Q: What does SevenNet-0 (machine-learned potential) give for Y2ScAlO6 in P-6m2?
A: The atomic volume is 13.0 Å^3/atom.

Task: estimate the r²SCAN result for Li2BiNbO6 in P4/m (at 4 GPa).
Answer: atomic volume 11.7 Å^3/atom

Q: What does DFT-LDA give for TiSnS4 in Imma (+1% uniaxial strain along [010])?
A: The atomic volume is 20.4 Å^3/atom.

Task: estimate the EAM (force field) result for cubic Mo2Co in Fm-3m (under an applied pressure of 1.5 GPa).
Answer: atomic volume 17.0 Å^3/atom

Task: estimate the GGA-PBEsol result for orthorhombic Ca2TiSnO6 in Pmm2.
Answer: atomic volume 12.5 Å^3/atom

Task: estimate the GGA-PBE result for orthorhombic HfZr2VN4 in Pmm2 (opposite spins on successive (100) layers).
Answer: atomic volume 11.4 Å^3/atom

Q: What does rev-vdW-DF2 give for orthorhombic MoTeO6 in Pmn2_1 ((010) plane strained biaxially by -1%)?
A: The atomic volume is 12.1 Å^3/atom.

Q: What does GGA-PBEsol give for monoclinic MgZn2O3 in Cm (ordered Cm structure with 39% unlike-atom pairs)?
A: The atomic volume is 11.8 Å^3/atom.

Q: What does GGA-PBEsol give for hexagonal RhCo3 in P-6m2 (+2.4% uniaxial deformation along [0001])?
A: The atomic volume is 11.5 Å^3/atom.

Q: What does EAM (force field) give for trigonal Ag3Cu4Al3 in P3m1 ((0001) plane strained biaxially by +1.5%)?
A: The atomic volume is 15.3 Å^3/atom.

Q: What does GGA-PBE give for hexagonal GaN in P6_3/mmc?
A: The atomic volume is 10.0 Å^3/atom.
In the lab, GaN (P63mc) shows a volume of 11.52 Å³/atom (diffraction).

Q: What does GGA-PBEsol give for NaCa in P4/mmm?
A: The atomic volume is 38.2 Å^3/atom.

Task: estimate the PBE+D3(BJ) result for monoclinic Sb2S3 in C2/m ((001) plane strained biaxially by -1.5%).
Answer: atomic volume 23.6 Å^3/atom
In experiments on unstrained Sb2S3 (Pnma), the volume is 24.22 Å³/atom (128 K, diffraction).

Task: estimate the SevenNet-l3i5 (machine-learned potential) result for monoclinic Al3GaN4 in C2/m (under an applied pressure of 6 GPa).
Answer: atomic volume 8.5 Å^3/atom

Q: What does PET-MAD-S 1.6 (machine-learned potential) give for orthorhombic Ba2LaCu3O7 in Pmmm ((001) plane strained biaxially by +2%)?
A: The atomic volume is 14.1 Å^3/atom.

Q: What does GGA-PBEsol give for tetragonal Sc2GaY2N5 in I4/mmm (-0.5% uniaxial deformation along [100])?
A: The atomic volume is 12.3 Å^3/atom.